{"formula": "La5Sn3", "sg": "P63/mcm, No. 193", "xc": "GGA-PBEsol", "formation energy [eV per atom]": -0.70}
{"formula": "MgHfPd2", "sg": "Cmmm", "xc": "GGA-PBEsol", "volume [Å³ per atom]": 16.9}
{"formula": "Cl (chlorine)", "sg": "Cmce, No. 64", "xc": "G0W0+BSE", "binding energy of the lowest direct exciton [eV]": 3.428, "energy of the lowest bright exciton [eV]": 5.892, "refractive index at 589 nm with excitons": 1.613}
{"formula": "Ba2PtCoSb2", "sg": "P-6m2, No. 187", "xc": "r²SCAN", "remark": "doubtful; without LO-TO splitting", "highest zone-center phonon [cm⁻¹]": 179}
{"formula": "InZnI3", "sg": "C2/m, No. 12", "xc": "HSEsol", "onset of strong absorption (10 per μm) [eV]": 3.658, "reflectance at 589 nm [%]": 16.91, "refractive index at 589 nm": 2.397, "extinction coefficient at 589 nm": 0.000, "refractive index at 193 nm": 1.559, "extinction coefficient at 193 nm": 1.486}
{"formula": "Si2CGe", "sg": "Cmm2, No. 35", "case": "+1% [001] uniaxial strain", "xc": "MACE-MPA-0 (machine-learned potential)", "energy relative to the unstrained cell [meV/atom]": 0.233, "uniaxial stress, positive in tension [GPa]": 0.481}
{"formula": "Br (bromine)", "sg": "Immm, No. 71", "xc": "rVV10", "volume [Å³ per atom]": 29.9, "lab value": "Br (Cmce): volume = 32.57 Å³/atom (123 K, diffraction)"}
{"formula": "Cs3AgH4", "sg": "Imm2, No. 44", "xc": "HSE06", "calculated smallest direct gap [eV]": 3.173}
{"formula": "Co2Pt5Ni3", "sg": "C2/m", "case": "-0.8% biaxial strain in the (001) plane", "xc": "r²SCAN", "magnetic moment [μB per atom]": 0.87}
{"formula": "La2Pt3Hg3", "sg": "Amm2, No. 38", "case": "biaxially strained by -2.4% in the (001) plane, cell otherwise fixed", "xc": "r²SCAN", "density of states within about 0.2 eV of the Fermi level [states/eV per atom]": 0.478, "energy relative to the unstrained cell [meV/atom]": 18.00, "mean in-plane stress, positive in tension [GPa]": -5.494}
{"formula": "Eu2Zn7Al", "sg": "P-4m2, No. 115", "xc": "MACE-MPA-0 (machine-learned potential)", "volume [Å³ per atom]": 20.0}
{"formula": "Sc2C3N6", "sg": "R-3c", "case": "at 5 GPa", "xc": "HSE06", "lattice constant a [Å]": 5.799, "lattice constant c [Å]": 28.88, "density [g/cm³]": 2.487, "mean distance to the nearest neighbour [Å]": 1.385, "shortest distance from N to its first shell of neighbours [Å]": 1.214, "longest distance from N to its first shell of neighbours [Å]": 1.214}
{"formula": "SrV2MoO8", "sg": "C2/m, No. 12", "case": "biaxially strained by -2.25% in the (010) plane, cell otherwise fixed", "xc": "GGA-PBEsol", "magnetic moment [μB per atom]": 0.07}
{"formula": "Ga3Al5As8", "sg": "Cm", "case": "Cm order with 58% unlike pairs", "xc": "GGA-PBEsol", "energy relative to the Cm order with 50% unlike pairs [meV/atom]": 0.492}
{"formula": "C5H7Br2N5", "sg": "Pnma", "case": "on the lattice of C5H7Cl2N5", "xc": "r²SCAN+D3(BJ)+SOC", "hole mass (harmonic mean over directions) [m_e]": 1.693}
{"formula": "HfTaMn2", "sg": "P4/mmm, No. 123", "xc": "PBEsol+DMFT", "largest lasting moment of a d shell in the paramagnet [μB]": 0.265, "largest instantaneous moment of a d shell [μB]": 1.826, "mass enhancement of the quasiparticles": 1.339}
{"formula": "NaYIn2I6", "sg": "R3", "xc": "HSE06", "volume [Å³ per atom]": 44.0}
{"formula": "VCo2Al", "sg": "P4/mmm", "xc": "MACE-MPA-0 (machine-learned potential)", "lowest optical phonon at the zone centre (negative if imaginary) [cm⁻¹]": 106.3}
{"formula": "RbLiSe", "sg": "P4/nmm, No. 129", "case": "-2.4% [100] uniaxial strain", "xc": "LDA", "calculated band gap [eV]": 2.18}
{"formula": "In7GaSe4S4", "sg": "P3m1, No. 156", "case": "+0.75% [0001] uniaxial strain", "xc": "HSE06+D3", "calculated smallest direct gap [eV]": 1.504}
{"formula": "Ga2TeSe", "sg": "P-6m2", "xc": "r²SCAN+D3(BJ)", "electron effective mass [electron masses]": 0.13}
{"formula": "PbCdSnTe3", "sg": "P3m1, No. 156", "case": "biaxial ε_∥ = +2.4%, (0001) plane", "xc": "vdW-DF3-opt2", "density of states within about 0.2 eV of the Fermi level [states/eV per atom]": 0.058, "energy relative to the unstrained cell [meV/atom]": 5.546, "mean in-plane stress, positive in tension [GPa]": 1.336}
{"formula": "GaBr2 (gallium dibromide)", "sg": "Cm, No. 8", "xc": "optB88-vdW", "volume [Å³ per atom]": 33.7}
{"formula": "Ag2MgGeS2Se2", "sg": "Fmm2, No. 42", "xc": "GGA-PBEsol", "elastic Debye temperature [K]": 212.9}